DFT results

crystal  space group  system  functional  remark  result  experiment
Ca3Cu2Mg  P4/mmm, No. 123  +0.5% (100) biaxial strain  hybrid DFT (HSE06)  -  lowest optical phonon frequency at Γ (imaginary shown as negative) 65.87 1/cm  -
CrPt  P4/mmm  -  DFT (LDA)  not the ground state  electronic density of states near the Fermi level (within about 0.2 eV) 1.320 states/eV per atom; ⟨vF⟩ 3.097 10⁵ m/s; spin polarization P close to the Fermi level 6.55 %; highest spin magnetic moment among all atomic sites 0.179 μ_B  CrPt (CuAuI type, P4/mmm): ordered moment = 2.24 μB (for Cr, 300 K, atomically ordered)
HfSeSi  P4/nmm, No. 129  -  PET-OMAD-S (machine-learned potential)  -  mean atomic volume 17.6 Å^3/atom  volume = 18.27 Å³/atom (diffraction)
BaLaNbO6Sr  Cm, No. 8  -  DFT (r2SCAN)  -  crystal density 5.854 g/cm³; mean nearest-neighbour distance 2.158 Å; lattice parameter along the a axis 10.36 Å; unit-cell parameter b 6.039 Å; c-axis lattice parameter 6.096 Å; angle between the a and c axes of the conventional cell 124.7 °  -
CuFePd2  P4/mmm, No. 123  uniaxial strain ε = -0.75% along [001]  hybrid DFT (HSE06)  doubtful: the cells may be in different spin or electronic states, so their differences needn't come from the stated change  electronic density of states near the Fermi level (within about 0.2 eV) 0.268 states/eV per atom; spin polarization P close to the Fermi level -28.25 %; highest spin magnetic moment among all atomic sites 3.674 μ_B; uniaxial stress (+ tensile, − compressive) 3.231 GPa  -
Al2MoNb  P4/mmm, No. 123  constrained to the TiNbAl2 lattice  MS1  doubtful  ⟨vF⟩ 5.067 10⁵ m/s  -
HfTiZn2  Fm-3m, No. 225  -  DFT (PBEsol)  -  heat of formation -0.20 eV atom⁻¹  -
GaY3Zn2  P4/mmm, No. 123  -  optB88-vdW  doubtful: it includes the strain energy of another functional's geometry  heat of formation -0.49 eV atom⁻¹  -